Simulation summary

Crystal  Symmetry  System  Method  Remark  Result  measured
TiCoPt3Si10  R3m  -  r2SCAN  -  electronic density of states near the Fermi level (within about 0.4 eV) 0.267 states/eV per atom  -
Pb2NbSnO6  P4mm  -  PBEsol  -  average volume per atom 14.5 Å^3/atom  -
LuNi2B2C  I4/mmm  -  optB88-vdW  -  electronic density of states near the Fermi level (within about 0.2 eV) 0.505 states/eV per atom  -
moissanite-6H (silicon carbide)  -  P63mc configuration 1 prior to optimization  PET-OMAD-S (machine-learned potential)  -  energy relative to the P3m1 phase -0.03 meV atom⁻¹  -
ordered AlP0.5As0.5  R3m  (0001) plane strained biaxially by +3%  PET-MAD-S 1.6 (machine-learned potential)  -  average volume per atom 22.7 Å^3/atom  -
RhCo2Ni  P3m1  -  PBE  -  total magnetic moment per atom 1.18 μ_B/atom  -
PbAl7  P4/mmm  -  PBEsol  -  crystallographic density Dx 4.477 g/cc; mean distance to the closest neighbouring atom 2.865 angstrom; unit-cell edge length a 6.066 angstrom; c-axis length 3.993 angstrom; average of the 12 shortest interatomic distances from the Pb site 3.045 angstrom  -
wurtzite LiF  P63mc  -1% biaxial strain in the (11-20) plane  PBEsol  -  total energy per atom referenced to zero strain 0.699 meV atom⁻¹; direction-averaged in-plane stress σip (positive for tension) -0.652 GPa  -
La2GaScO6  P4/mmm  -  LDA  -  electron effective mass 0.58 m₀  -
α-germanium  -  -  PBEsol  -  average volume per atom 22.8 Å^3/atom  volume 22.63 Å³/atom (diffraction)
ordered SnSe1.25S0.75  Cm  +2% biaxial strain in (010), no Poisson relaxation  PBEsol  -  total energy per atom referenced to zero strain 5.174 meV atom⁻¹; direction-averaged in-plane stress σip (positive for tension) 1.628 GPa  -
WMn  Cmmm  [100]–[001] shear strain: +2.25%  LDA  -  total magnetic moment per atom 0.57 μ_B/atom  -
Ti3CN2  Immm  -  PBE  -  computed bandgap 0.00 eV  -
fluorite-type silica  Fm-3m  -  PBE+D3  -  average volume per atom 8.0 Å^3/atom  SiO2 (P3221): volume 12.58 Å³/atom (298 K, diffraction)
InGaSeTe  Cm  -  PBE+SOC  doubtful: it includes the strain energy of another functional's geometry  ΔHf -0.31 eV/atom  -
SrPbHf2O6  Fm-3m  -  PBEsol  without LO-TO splitting  top zone-centre optical mode 866 cm^-1  -
HfZrGeO6  P3m1  -  PBE  -  computed bandgap 2.02 eV  -
ScSbSeTe2  P21/m  -3% biaxial strain in the (001) plane  TASK  -  computed min. direct gap 1.466 eV  -
NbSnC2  P-3m1  -  PBEsol  -  computed bandgap 0.00 eV  -
MgSnO3 (magnesium metastannate)  R3c  [0001] axis strained uniaxially by -1%  PBE  doubtful  lowest optical phonon frequency at Γ (imaginary shown as negative) 180.3 cm^-1  -
NiCu2Sn  P-6m2  -  LDA  -  average volume per atom 15.0 Å^3/atom  NiCu2Sn (Fm-3m): volume 13.26 Å³/atom (diffraction)
willemite-II silicon nitride  I-43d  [111] axis strained uniaxially by -1.5%  PBEsol  -  average volume per atom 9.5 Å^3/atom  unstrained Si3N4 (P63/m): volume 10.40 Å³/atom (295 K, diffraction)
cubic copper chromite  -  -  PBEsol  -  ΔHf -1.63 eV/atom  CuCr2O4 (tetragonal, I41/amd): formation enthalpy -1293.3 kJ/mol (298 K)
SiS2-type beryllium chloride  -  [001] axis strained uniaxially by +3%  LDA  -  hole effective mass (harmonic mean over directions) 2.751 m₀  -